Compound	Symmetry	System	Functional	Remark	Result	measured
Ta$_{16}$AgAu	C2/m, monoclinic	-	r2SCAN	-	average volume per atom 17.9 Å^3/atom	-
Ti	P6/mmm	+1% uniaxial strain along [0001]	MEAM (force field)	-	average volume per atom 17.6 Å^3/atom	unstrained Ti (P63/mmc): volume 17.64 Å³/atom (diffraction)
NaBaCdSb	P4/nmm, tetragonal	-	HSE06	-	average volume per atom 33.6 Å^3/atom	-
CaV$_{2}$O$_{6}$	C2/m, monoclinic	+2.4% biaxial strain in the (001) plane	PBEsol+DMFT	-	largest screened d-shell local moment in the paramagnetic phase 0.041 Bohr magnetons; max. instantaneous d moment 1.464 Bohr magnetons	-
Sr$_{4}$N$_{2}$FBr	R$\bar{3}$m, rhombohedral	-	r2SCAN	-	heat of formation -1.84 eV atom⁻¹	-
Hf$_{8}$NiCu$_{3}$	P4/mmm, tetragonal	-	HSE06	-	electronic density of states near the Fermi level (within about 0.4 eV) 0.439 states/eV per atom	-
C$_{6}$Cl$_{4}$O$_{2}$	P2$_{1}$/c, monoclinic	+1.5% biaxial strain in the (001) plane	HSE06+D3	-	unit-cell edge length a 8.826 Å; lattice parameter b 5.926 Å; unit-cell edge length c 8.628 Å; density ρ 1.887 g/cm^3; average nearest-neighbour interatomic distance 1.413 Å; shortest O nearest-neighbour distance 1.212 Å	C6Cl4O2 (P21/c): a = 8.575, b = 5.69, c = 8.7 Å (single crystal, 100 K, single-crystal X-ray diffraction, on the paper's own axes)
Gd$_{2}$Au$_{2}$In	P4/mbm, tetragonal	-	PBEsol	-	average volume per atom 23.3 Å^3/atom	-
Hf$_{2}$ReRh	P4/mmm, tetragonal	on the lattice of Hf2MnRh	PET-OMat-S (machine-learned potential)	-	incompressibility 245 GPa	-
Pt$_{7}$Cu	Fm$\bar{3}$m, cubic	at 10 GPa	GFN1-xTB (tight binding)	-	average volume per atom 16.0 Å^3/atom	Pt7Cu (Fm-3m) at ambient pressure: volume 14.77 Å³/atom (diffraction)
Ca$_{2}$LiIn$_{3}$Al$_{4}$	P$\bar{4}$m2, tetragonal	-	r2SCAN	-	average volume per atom 23.2 Å^3/atom	-
Ni$_{3}$AgSn$_{2}$Sb	Cm, monoclinic	-	HISS	-	calculated band-gap energy 0.00 eV	-
Hf$_{8}$Cr	I4/mmm, tetragonal	-	r2SCAN	-	heat of formation 0.24 eV atom⁻¹	-
Co$_{6}$IrPt	P4/mmm, tetragonal	-	TM	doubtful: it includes the strain energy of another functional's geometry	heat of formation 0.02 eV atom⁻¹	-
PbSn$_{2}$Mg$_{2}$Te$_{5}$	I4mm, tetragonal	+1% uniaxial strain along [110]	LDA	-	calculated band-gap energy 0.29 eV	-
Ti$_{6}$Ga$_{2}$C	P4/mmm, tetragonal	-	rev-vdW-DF2	-	electronic density of states near the Fermi level (within about 0.2 eV) 1.045 states/eV per atom	-